First-principles data

Ir4P4Te3S (R3) (+3% biaxial strain in the (0001) plane, other dimensions held) was studied in PBEsol (remark: without LO-TO splitting), where its highest Γ-point phonon frequency equals 367 cm⁻¹. As measured, unstrained Al2O3 (corundum, R-3c) has a highest zone-centre phonon of 751 cm⁻¹ (ceramic, Raman backscattering). theta-Al2O3 (C2/m) (+2% biaxial strain in the (001) plane, other dimensions held) was studied in r²SCAN (remark: without LO-TO splitting), where its highest Γ-point phonon frequency equals 818 cm⁻¹. K7TaO6 (R3, rhombohedral) was studied in PBEsol (remark: without LO-TO splitting), where its highest Γ-point phonon frequency equals 621 cm⁻¹. wurtzite CdSe (P63mc) (-2% biaxial strain in the (10-10) plane) was studied in r²SCAN (remark: without LO-TO splitting), where its highest Γ-point phonon frequency equals 191 cm⁻¹. PdCu2 (P-3m1, trigonal) was studied in SevenNet-0 (machine-learned potential) (remark: without LO-TO splitting), where its highest Γ-point phonon frequency equals 203 cm⁻¹. Within PET-OMat-S (machine-learned potential), CaSc2Ru (P4/mmm) (remark: without LO-TO splitting) is found to have a highest Γ-point phonon frequency of 272 cm⁻¹. PbCd2SSe2 (P3m1) was studied in LDA (remark: without LO-TO splitting), where its highest Γ-point phonon frequency equals 217 cm⁻¹. Within PBEsol, CoIrGe2 (Pmn2_1, orthorhombic) (-1% uniaxial strain along [010]) (remark: without LO-TO splitting) is found to have a highest Γ-point phonon frequency of 287 cm⁻¹. Within PBEsol, AgCu2PS4 (Pmn2_1, orthorhombic) (+2.4% uniaxial strain along [010], other dimensions held) (remark: without LO-TO splitting) is found to have a highest Γ-point phonon frequency of 479 cm⁻¹. YScIn2N4 (C2/m, monoclinic) was studied in MACE-MPA-0 (machine-learned potential) (remark: without LO-TO splitting), where its highest Γ-point phonon frequency equals 496 cm⁻¹. WNbGe2 (P-6m2, hexagonal) was studied in PET-OMAD-S (machine-learned potential) (remark: without LO-TO splitting), where its highest Γ-point phonon frequency equals 305 cm⁻¹. ordered AlAs0.5Sb0.5 (R3m, rhombohedral) was studied in r²SCAN (remark: without LO-TO splitting), where its highest Γ-point phonon frequency equals 361 cm⁻¹. HfTiN2O (I4mm, tetragonal) (-0.8% biaxial strain in the (110) plane) was studied in BLYP+U (remark: without LO-TO splitting), where its highest Γ-point phonon frequency equals 782 cm⁻¹. CdGaSbTe (R3m) (+0.75% biaxial strain in the (0001) plane) was studied in LDA (remark: without LO-TO splitting), where its highest Γ-point phonon frequency equals 206 cm⁻¹. Within PET-MAD-S 1.6 (machine-learned potential), B27 TiSi (+0.8% biaxial strain in the (100) plane) (remark: without LO-TO splitting) is found to have a highest Γ-point phonon frequency of 438 cm⁻¹. SrIn4Bi2 (C2/m, monoclinic) was studied in HSE06 (remark: without LO-TO splitting), where its highest Γ-point phonon frequency equals 131 cm⁻¹.